Compound  Space group  Theory  Result  expt.
W3TeO12  P1  r²SCAN  lattice thermal conductivity along the a axis at room temperature from the Boltzmann transport equation with r2SCAN 10.85 W/m·K; BTE-calculated b-direction phonon thermal conductivity κph at room temperature in r2SCAN 11.74 W/m·K; lattice contribution to the c-axis thermal conductivity at room temperature from Boltzmann transport theory at the r2SCAN level 10.45 W/m·K; Λ at κ_cum/κL = 0.5 (r2SCAN phonon BTE, 300 K) 26.6 nm; isotopically pure average lattice thermal conductivity at room temperature (r2SCAN, BTE) 11.04 W/m·K; τ_4ph⁻¹/τ_tot⁻¹ for heat-carrying modes (r2SCAN-BTE, T = 300 K) 4.4 %  -
CuAu-ordered GaAlAs2  P-4m2  r2SCAN+rVV10  lattice thermal conductivity along the a axis at room temperature from the Boltzmann transport equation with r2SCAN 46.81 W/m·K; BTE-calculated b-direction phonon thermal conductivity κph at room temperature in r2SCAN 46.81 W/m·K; lattice contribution to the c-axis thermal conductivity at room temperature from Boltzmann transport theory at the r2SCAN level 40.15 W/m·K; Λ at κ_cum/κL = 0.5 (r2SCAN phonon BTE, 300 K) 275.5 nm; isotopically pure average lattice thermal conductivity at room temperature (r2SCAN, BTE) 45.37 W/m·K; τ_4ph⁻¹/τ_tot⁻¹ for heat-carrying modes (r2SCAN-BTE, T = 300 K) 10.0 %  Al0.5Ga0.5As (alloy, F-43m): thermal conductivity = 11 W/(m K) (alloy)
wurtzite-derived Mg₂PN₃  -  r²SCAN  lattice thermal conductivity along the a axis at room temperature from the Boltzmann transport equation with r2SCAN 22.69 W/m·K; BTE-calculated b-direction phonon thermal conductivity κph at room temperature in r2SCAN 29.11 W/m·K; lattice contribution to the c-axis thermal conductivity at room temperature from Boltzmann transport theory at the r2SCAN level 32.26 W/m·K; Λ at κ_cum/κL = 0.5 (r2SCAN phonon BTE, 300 K) 105.6 nm; isotopically pure average lattice thermal conductivity at room temperature (r2SCAN, BTE) 28.73 W/m·K; τ_4ph⁻¹/τ_tot⁻¹ for heat-carrying modes (r2SCAN-BTE, T = 300 K) 5.3 %  -
Sr₄PdO₆  R3̄c  r²SCAN  lattice thermal conductivity along the a axis at room temperature from the Boltzmann transport equation with r2SCAN 3.45 W/m·K; BTE-calculated b-direction phonon thermal conductivity κph at room temperature in r2SCAN 3.45 W/m·K; lattice contribution to the c-axis thermal conductivity at room temperature from Boltzmann transport theory at the r2SCAN level 4.46 W/m·K; Λ at κ_cum/κL = 0.5 (r2SCAN phonon BTE, 300 K) 20.5 nm; isotopically pure average lattice thermal conductivity at room temperature (r2SCAN, BTE) 3.80 W/m·K; τ_4ph⁻¹/τ_tot⁻¹ for heat-carrying modes (r2SCAN-BTE, T = 300 K) 5.3 %  -
AgCuHgSiS4  I-4  r2SCAN+rVV10  lattice thermal conductivity along the a axis at room temperature from the Boltzmann transport equation with r2SCAN 0.80 W/m·K; BTE-calculated b-direction phonon thermal conductivity κph at room temperature in r2SCAN 0.80 W/m·K; lattice contribution to the c-axis thermal conductivity at room temperature from Boltzmann transport theory at the r2SCAN level 0.44 W/m·K; Λ at κ_cum/κL = 0.5 (r2SCAN phonon BTE, 300 K) 9.3 nm; isotopically pure average lattice thermal conductivity at room temperature (r2SCAN, BTE) 0.68 W/m·K; τ_4ph⁻¹/τ_tot⁻¹ for heat-carrying modes (r2SCAN-BTE, T = 300 K) 33.0 %  -
TlTaSe3  Pnma  r2SCAN+rVV10  lattice thermal conductivity along the a axis at room temperature from the Boltzmann transport equation with r2SCAN 0.34 W/m·K; BTE-calculated b-direction phonon thermal conductivity κph at room temperature in r2SCAN 1.74 W/m·K; lattice contribution to the c-axis thermal conductivity at room temperature from Boltzmann transport theory at the r2SCAN level 0.29 W/m·K; Λ at κ_cum/κL = 0.5 (r2SCAN phonon BTE, 300 K) 3.3 nm; isotopically pure average lattice thermal conductivity at room temperature (r2SCAN, BTE) 0.80 W/m·K; τ_4ph⁻¹/τ_tot⁻¹ for heat-carrying modes (r2SCAN-BTE, T = 300 K) 18.8 %  -
Ca₃Ga₂Ge₄O₁₄  C2  r²SCAN  lattice thermal conductivity along the a axis at room temperature from the Boltzmann transport equation with r2SCAN 1.35 W/m·K; BTE-calculated b-direction phonon thermal conductivity κph at room temperature in r2SCAN 1.20 W/m·K; lattice contribution to the c-axis thermal conductivity at room temperature from Boltzmann transport theory at the r2SCAN level 1.60 W/m·K; Λ at κ_cum/κL = 0.5 (r2SCAN phonon BTE, 300 K) 1.9 nm; isotopically pure average lattice thermal conductivity at room temperature (r2SCAN, BTE) 1.38 W/m·K; τ_4ph⁻¹/τ_tot⁻¹ for heat-carrying modes (r2SCAN-BTE, T = 300 K) 29.5 %  -
cubic ZnS  -  r²SCAN  lattice thermal conductivity along the a axis at room temperature from the Boltzmann transport equation with r2SCAN 36.06 W/m·K; BTE-calculated b-direction phonon thermal conductivity κph at room temperature in r2SCAN 36.06 W/m·K; lattice contribution to the c-axis thermal conductivity at room temperature from Boltzmann transport theory at the r2SCAN level 36.06 W/m·K; Λ at κ_cum/κL = 0.5 (r2SCAN phonon BTE, 300 K) 289.8 nm; isotopically pure average lattice thermal conductivity at room temperature (r2SCAN, BTE) 40.66 W/m·K; 4ph share of heat-carrying phonon scattering at room temperature in r2SCAN 18.5 %  thermal conductivity = 0.27 W/(cm K) (cubic, 300 K), thermal conductivity = 27 W/(m K) (300 K)
CsNdZnTe₃  Cmcm  r2SCAN+rVV10  lattice thermal conductivity along the a axis at room temperature from the Boltzmann transport equation with r2SCAN 1.52 W/m·K; BTE-calculated b-direction phonon thermal conductivity κph at room temperature in r2SCAN 0.40 W/m·K; lattice contribution to the c-axis thermal conductivity at room temperature from Boltzmann transport theory at the r2SCAN level 0.88 W/m·K; Λ at κ_cum/κL = 0.5 (r2SCAN phonon BTE, 300 K) 12.5 nm; isotopically pure average lattice thermal conductivity at room temperature (r2SCAN, BTE) 0.94 W/m·K; τ_4ph⁻¹/τ_tot⁻¹ for heat-carrying modes (r2SCAN-BTE, T = 300 K) 11.7 %  -
MgGeSb₂  I4̄2d  r2SCAN+rVV10  lattice thermal conductivity along the a axis at room temperature from the Boltzmann transport equation with r2SCAN 8.02 W/m·K; BTE-calculated b-direction phonon thermal conductivity κph at room temperature in r2SCAN 8.02 W/m·K; lattice contribution to the c-axis thermal conductivity at room temperature from Boltzmann transport theory at the r2SCAN level 8.11 W/m·K; Λ at κ_cum/κL = 0.5 (r2SCAN phonon BTE, 300 K) 168.1 nm; isotopically pure average lattice thermal conductivity at room temperature (r2SCAN, BTE) 8.16 W/m·K; τ_4ph⁻¹/τ_tot⁻¹ for heat-carrying modes (r2SCAN-BTE, T = 300 K) 16.4 %  -
Dy₃GaO₆  Cmc2₁  r²SCAN  lattice thermal conductivity along the a axis at room temperature from the Boltzmann transport equation with r2SCAN 5.64 W/m·K; BTE-calculated b-direction phonon thermal conductivity κph at room temperature in r2SCAN 4.88 W/m·K; lattice contribution to the c-axis thermal conductivity at room temperature from Boltzmann transport theory at the r2SCAN level 7.28 W/m·K; Λ at κ_cum/κL = 0.5 (r2SCAN phonon BTE, 300 K) 69.8 nm; isotopically pure average lattice thermal conductivity at room temperature (r2SCAN, BTE) 5.95 W/m·K; τ_4ph⁻¹/τ_tot⁻¹ for heat-carrying modes (r2SCAN-BTE, T = 300 K) 5.1 %  -
CdSnAsP  I2₁2₁2₁  r²SCAN  lattice thermal conductivity along the a axis at room temperature from the Boltzmann transport equation with r2SCAN 11.10 W/m·K; BTE-calculated b-direction phonon thermal conductivity κph at room temperature in r2SCAN 11.62 W/m·K; lattice contribution to the c-axis thermal conductivity at room temperature from Boltzmann transport theory at the r2SCAN level 11.20 W/m·K; Λ at κ_cum/κL = 0.5 (r2SCAN phonon BTE, 300 K) 354.3 nm; isotopically pure average lattice thermal conductivity at room temperature (r2SCAN, BTE) 11.53 W/m·K; τ_4ph⁻¹/τ_tot⁻¹ for heat-carrying modes (r2SCAN-BTE, T = 300 K) 18.0 %  -
InSiO3  P-31m  r²SCAN  lattice thermal conductivity along the a axis at room temperature from the Boltzmann transport equation with r2SCAN 21.09 W/m·K; BTE-calculated b-direction phonon thermal conductivity κph at room temperature in r2SCAN 21.09 W/m·K; lattice contribution to the c-axis thermal conductivity at room temperature from Boltzmann transport theory at the r2SCAN level 23.09 W/m·K; Λ at κ_cum/κL = 0.5 (r2SCAN phonon BTE, 300 K) 296.5 nm; isotopically pure average lattice thermal conductivity at room temperature (r2SCAN, BTE) 21.82 W/m·K; τ_4ph⁻¹/τ_tot⁻¹ for heat-carrying modes (r2SCAN-BTE, T = 300 K) 7.0 %  -
Cd₂OS  I4̄2d  r²SCAN  lattice thermal conductivity along the a axis at room temperature from the Boltzmann transport equation with r2SCAN 5.33 W/m·K; BTE-calculated b-direction phonon thermal conductivity κph at room temperature in r2SCAN 5.33 W/m·K; lattice contribution to the c-axis thermal conductivity at room temperature from Boltzmann transport theory at the r2SCAN level 4.87 W/m·K; Λ at κ_cum/κL = 0.5 (r2SCAN phonon BTE, 300 K) 39.6 nm; isotopically pure average lattice thermal conductivity at room temperature (r2SCAN, BTE) 5.29 W/m·K; τ_4ph⁻¹/τ_tot⁻¹ for heat-carrying modes (r2SCAN-BTE, T = 300 K) 20.1 %  -
Zn2Sn2SbP3  C2  r2SCAN+rVV10  lattice thermal conductivity along the a axis at room temperature from the Boltzmann transport equation with r2SCAN 17.86 W/m·K; BTE-calculated b-direction phonon thermal conductivity κph at room temperature in r2SCAN 17.55 W/m·K; lattice contribution to the c-axis thermal conductivity at room temperature from Boltzmann transport theory at the r2SCAN level 19.96 W/m·K; Λ at κ_cum/κL = 0.5 (r2SCAN phonon BTE, 300 K) 228.5 nm; isotopically pure average lattice thermal conductivity at room temperature (r2SCAN, BTE) 19.73 W/m·K; τ_4ph⁻¹/τ_tot⁻¹ for heat-carrying modes (r2SCAN-BTE, T = 300 K) 14.1 %  -
PtSnO4  I41md  r²SCAN  lattice thermal conductivity along the a axis at room temperature from the Boltzmann transport equation with r2SCAN 16.66 W/m·K; BTE-calculated b-direction phonon thermal conductivity κph at room temperature in r2SCAN 16.66 W/m·K; lattice contribution to the c-axis thermal conductivity at room temperature from Boltzmann transport theory at the r2SCAN level 24.82 W/m·K; Λ at κ_cum/κL = 0.5 (r2SCAN phonon BTE, 300 K) 58.7 nm; isotopically pure average lattice thermal conductivity at room temperature (r2SCAN, BTE) 19.69 W/m·K; τ_4ph⁻¹/τ_tot⁻¹ for heat-carrying modes (r2SCAN-BTE, T = 300 K) 16.1 %  -